Computed values

Crystal, Symmetry, Case, observed, Method, Remark, Result
Ba3TaAs3O, Pnma, "(0 1 0)-oriented surface, terminated by Ba over As, from the bulk band edges", -, r2SCAN+rVV10, -, ionization energy 3.36 eV
AgZn2AlS4, I-42m, "Mg on Al's site, in the growth that favours it most", -, r2SCAN with HSE06 band edges, -, formation energy E_f of the defect with charge +1 for a Fermi level at the top of the valence band 1.23 eV; formation energy E_f of the defect with charge 0 for a Fermi level at the top of the valence band 1.36 eV; formation energy E_f of the defect with charge -1 for a Fermi level at the top of the valence band 1.81 eV
Ag2CdO4, I4_1/a, F_O, -, DFT-HSE06, further charges may be stable, E(0/+) - E_VBM 1.54 eV; E_CBM - E(0/+) 0.61 eV; E(-/0) - E_VBM 1.93 eV; E_CBM - E(-/0) 0.22 eV
ordered In2Se2.5S0.5, C2/m, "(1 0 0)-oriented surface, terminated by InSe over Se", -, r2SCAN+rVV10, -, outward displacement of the outermost Se atoms relative to the slab centre 0.06 Å; outward displacement of the outermost In atoms relative to the slab centre -0.25 Å
Pd8Al21, I4_1/a, "V_Pd⁰, 16f site at (0.1, 0.46, 0.67), Pd-rich conditions", -, DFT-r2SCAN, -, defect formation energy 3.00 eV
Y2RuZn4, P4/nmm, "(110) surface, ending in YZn2 over Zn", -, DFT-r2SCAN, -, workfunction 4.16 eV
Zr3O3N2, Cmcm, "V_O, 8f site at (0, 0.04, 0.12)", -, r2SCAN with HSE06 band edges, further charges may be stable, N_unpaired (q = +2) 0.00; N_unpaired (q = +1) 1; N_unpaired (q = 0) 0.00
SrRu2O6, P-31m, "O vacancy (V_O) diffusion, ion charge: -2, path: the easiest that leads in all three directions", -, r2SCAN on a learned potential's paths, -, migration energy for three-dimensional diffusion 2.33 eV
Mg3V2O8, R-3m, "Tm_Mg, in the growth environment that most promotes this defect", -, r2SCAN with HSE06 band edges, -, formation energy (EF = Eg/2) 0.72 eV
Zr4NbC5, I4/mmm, "(0 0 1)-oriented surface, terminated by ZrC over ZrC and NbC", -, DFT-r2SCAN, -, surface energy 1.69 J m⁻²
SrBi2Se4, R-3m, -, -, r2SCAN+rVV10, -, "1L electron affinity 4.88 eV; layer thickness between outermost atomic planes 10.62 Å; relaxation strain of the exfoliated layer -0.3 %; interlayer d-spacing of the bulk 13.36 Å; d_min (interlayer, atom to atom) 3.70 Å"
rock-salt CrN, Fm-3m, "(3 1 1)-oriented surface, terminated by a half-occupied layer of N over Cr, from the bulk band edges", -, DFT-r2SCAN, -, conduction band minimum below the vacuum level 4.67 eV
HfVF6, C2/m, "(1 0 0)-oriented surface, terminated by a half-occupied layer of F over 2 F and HfV, from the bulk band edges", -, r2SCAN+U, -, conduction band minimum below the vacuum level 2.20 eV
TlTi5Se8, C2/m, "(2 0 -1)-oriented surface, terminated by a half-occupied layer of Tl over Se", -, DFT-r2SCAN, -, outward displacement of the outermost Tl atoms relative to the slab centre -0.53 Å
CaMgAg, Pnma, "(1 0 1)-oriented surface, terminated by CaAg over Ca", -, DFT-r2SCAN, -, workfunction 3.01 eV
pyrite-type MgO2, -, -, "cohesive energy = 303.6 kcal/mol (single crystal, atomization enthalpy at 298.15 K), density = 3.3 g/cm³", DFT-r2SCAN, -, ΔE_hull 121 meV atom⁻¹; cohesive energy 4.33 eV atom⁻¹; crystal density 3.31 g cm⁻³
sulvanite-type Cu3VTe4, P-43m, "Sm on Cu's site, in the growth that favours it most", -, r2SCAN+rVV10 with HSE06 band edges, -, formation energy E_f of the defect with charge +2 for a Fermi level at the top of the valence band 1.84 eV; formation energy E_f of the defect with charge +1 for a Fermi level at the top of the valence band 1.97 eV; formation energy E_f of the defect with charge 0 for a Fermi level at the top of the valence band 2.54 eV; formation energy E_f of the defect with charge -1 for a Fermi level at the top of the valence band 3.37 eV
spinel CdSc2Se4, -, "N_Se, in the growth environment that most promotes this defect", -, r2SCAN+rVV10 with HSE06 band edges, -, formation energy E_f of the defect with charge +1 for a Fermi level at the top of the valence band 3.23 eV; formation energy E_f of the defect with charge 0 for a Fermi level at the top of the valence band 2.45 eV; formation energy E_f of the defect with charge -1 for a Fermi level at the top of the valence band 2.50 eV
KAg5S3, P-62c, "V_S, Wyckoff position 6h (0.09, 0.87, 0.25), at the chemical potential limit most favourable to the defect", -, r2SCAN with HSE06 band edges, further charges may be stable, formation energy (EF = Eg/2) 1.49 eV
La3Co2Al3, C2/m, "(001) surface, ending in half a plane of Al over La", -, DFT-r2SCAN, -, surface energy 0.96 J m⁻²
wurtzite CdS, P63mc, Dy on Cd's site, -, DFT-HSE06, further charges may be stable; 4f levels left out, E(0/+) - E_VBM 2.20 eV; E_CBM - E(0/+) 0.03 eV
BaPdS2, Cmcm, F_S, -, r2SCAN+rVV10 with HSE06 band edges, -, E(0/+) - E_VBM 0.77 eV; E_CBM - E(0/+) 0.42 eV; E(-/0) - E_VBM 0.81 eV; E_CBM - E(-/0) 0.38 eV
Sr2AuAl, R3m, -, -, r2SCAN+rVV10, -, net magnetic moment μ 0.04 μB/atom
β-Ga2O3, C2/m, Fe on Ga's site next to interstitial H, -, DFT-HSE06, shallow levels aren't counted, highest stable charge state 2 e; most negative stable charge state 0 e
AgMg2InTe4, I-42m, Fe_Mg, -, r2SCAN+rVV10 with HSE06 band edges, -, ZPL position for electron capture by a center of charge +1 1.51 eV; relaxation energy for electron capture in charge state +1 0.13 eV; peak emission energy Eem for electron capture at charge +1 (if radiative) 1.38 eV; emission linewidth at 300 K for electron capture by the +1 charge state 0.19 eV
Al2Se3, Cc, "Se_Al, 4a site (0, 0.07, 0), most favorable growth conditions for the defect", -, r2SCAN with HSE06 band edges, further charges may be stable, formation energy (EF = Eg/2) 0.86 eV
quartz-type GeO2, -, (V_Ge–Hf_Ge) defect complex, -, PBE0, Hf_Ge–v_Ge(-4) may not be converged; v_Ge(-4) may not be converged; v_Ge can rearrange into a lower defect, binding energy for Hf_Ge⁰ + V_Ge⁴⁻ -> (Hf_Ge-V_Ge)⁴⁻ (positive means attraction) 1.47 eV
Ba4Nb2TeO12, R3m, Te vacancy, -, r2SCAN with HSE06 band edges, -, E(2-/-) - E_VBM 2.56 eV; E_CBM - E(2-/-) 1.87 eV; E(4-/2-) - E_VBM 3.23 eV; E_CBM - E(4-/2-) 1.20 eV; E(6-/4-) - E_VBM 3.46 eV; E_CBM - E(6-/4-) 0.97 eV
ScVO2(SeO3)2, P2_1/c, "(0 1 0)-oriented surface, terminated by O over Sc", -, DFT-r2SCAN, -, outward displacement of the outermost O atoms relative to the slab centre -0.07 Å
ScAl3C3, P6_3/mmc, -, volume = 11.68 Å³/atom (diffraction), DFT-r2SCAN, -, atomic volume 11.6 Å³/atom
MgRh6As4, P-6m2, "(11-20)-oriented surface, terminated by MgRh2As2 over Rh and, on the other side, terminated by Rh over RhAs", -, DFT-r2SCAN, -, average surface formation energy 1.48 J m⁻²; average tensile surface stress (τ11 + τ22)/2 1.4 N/m
ordered In0.75Ga0.25P, P-43m, "(1 0 0)-oriented surface, terminated by a half-occupied layer of In over 2 P", -, DFT-r2SCAN, -, mean tensile surface stress (τ11 + τ22)/2 0.2 N/m